Calculated properties

* Ta2CrMn2Fe [C2/m, No. 12]: PET-OMat-S (machine-learned potential) Voigt–Reuss–Hill shear modulus 68.37 GPa, Hill-averaged Young's modulus 184.7 GPa, Poisson's ratio (Voigt–Reuss–Hill average) 0.351, aggregate compressional wave velocity VP 4.950 km s⁻¹, speed of sound (shear waves, polycrystal) 2.374 km s⁻¹, Debye temperature from elastic constants 336.1 K
* KAuC2 [P4_2/mmc, No. 131]: DFT (r2SCAN) static εr 8
* zirconium disulphide (ZrS2) [R-3m, No. 166], under biaxial strain of -1% in the (0001) plane: r²SCAN+D3(BJ) perpendicular strain ε⊥ along the (0001) normal 0.482 %
* ordered Ge0.625Sn0.375 [R3m, No. 160]: optB88-vdW formation energy per atom 0.0 eV per atom
* Mn3FeAl4 [P4/mmm]: hybrid DFT (HSE06) (remark: doubtful: it relaxed to a cell whose proportions differ from the given one's by over 8%) lowest Γ-point phonon frequency excluding acoustic modes (imaginary reported as negative) 88.28 cm⁻¹
* ordered Hf0.25Zr0.75I2 [R3m, No. 160]: HSE06+D3 ρ 6.617 g/cm^3, mean nearest-neighbor separation 2.892 angstrom, a 7.513 angstrom, c lattice constant 22.60 angstrom, mean bond length between the I site and its 3 nearest neighbours 2.901 angstrom
* ZnAlBSe4 [I-4], on the lattice of ZnAlBS4: r²SCAN+D4 average ε∞ 6.614, mean long-wavelength refractive index 2.572, birefringence (ne − no) -0.043
* RbKPdC2 [P3m1, No. 156]: MACE-MPA-0 (machine-learned potential) average volume per atom 25 Å3/atom
* Y2OH4 [R-3m, No. 166]: DFT (r2SCAN) (remark: without LO-TO splitting) highest Γ-point phonon frequency 1492 cm⁻¹
* YCoAl2 [Cmcm], on the lattice of YCoIn2: DFT (r2SCAN) (remark: without LO-TO splitting) highest Γ-point phonon frequency 269 cm⁻¹
* ordered In0.5Ga0.25Al0.25P0.75As0.25 [Cm, No. 8]: DFT (r2SCAN) lowest Γ-point phonon frequency excluding acoustic modes (imaginary reported as negative) 67.66 cm⁻¹
* Sr3Ti2ZrO9 [P-3m1], +1.2% biaxial strain in the (0001) plane: G0W0+BSE binding energy E_bind of the lowest momentum-direct exciton 0.567 eV, optical gap (lowest bright exciton) 3.862 eV, n(589 nm) with excitonic effects 2.239
* PdGeS2Se [C2/m, No. 12]: hybrid DFT (HSE06) theoretical band gap Eg 2.1 eV
* SrAl2S4 [I422]: PBEsol+D3(BJ) lowest Γ-point phonon frequency excluding acoustic modes (imaginary reported as negative) 53.66 cm⁻¹
* B3 beryllium telluride, under biaxial strain of +2.4% in the (110) plane: GFN1-xTB (tight binding) average volume per atom 22 Å3/atom
* monoclinic gallium sesquiselenide: DFT (r2SCAN) (remark: without LO-TO splitting) highest Γ-point phonon frequency 284 cm⁻¹
* InGaNSb [Pm, No. 6], using the InGaNAs cell parameters: DFT-PBEsol lowest Γ-point phonon frequency excluding acoustic modes (imaginary reported as negative) 31.79 cm⁻¹
* AgBiOSe [P4/nmm, No. 129]: rVV10 lowest Γ-point phonon frequency excluding acoustic modes (imaginary reported as negative) 28.21 cm⁻¹
* Mg2SrS3 [P-3m1, No. 164]: MACE-MPA-0 (machine-learned potential) c44 42.41 GPa, Poisson's ratio (Voigt–Reuss–Hill average) 0.246, aggregate compressional wave velocity VP 6.103 km s⁻¹, speed of sound (shear waves, polycrystal) 3.541 km s⁻¹, Debye temperature from elastic constants 425.0 K
* ordered Ba1.5Sr0.5AuO2I [Cm, No. 8]: SevenNet-l3i5 (machine-learned potential) average volume per atom 28 Å3/atom
* CdHg2Zn2Se5 [I-4m2]: PET-OMAD-S (machine-learned potential) Voigt–Reuss–Hill shear modulus 18.39 GPa, Hill-averaged Young's modulus 49.63 GPa, c11 84.10 GPa, c12 31.26 GPa, c13 48.26 GPa, c33 70.81 GPa
* PdCu2Ag [P4/mmm, No. 123]: PET-OMAD-S (machine-learned potential) lowest Γ-point phonon frequency excluding acoustic modes (imaginary reported as negative) 118.9 cm⁻¹
* magnesium monoxide (MgO) [P4_2/mnm, No. 136], -1% uniaxial strain parallel to [110]: rigid-ion Morse (force field) average volume per atom 13 Å3/atom; vs measured: unstrained MgO (Fm-3m): volume = 9.34 Å³/atom (diffraction)
* BaSrAuGe [R3m, No. 160], using the BaSrCuGe cell parameters: DFT (r2SCAN) mean nearest-neighbor separation 2.920 angstrom, mean bond length between the Au site and its 3 nearest neighbours 2.538 angstrom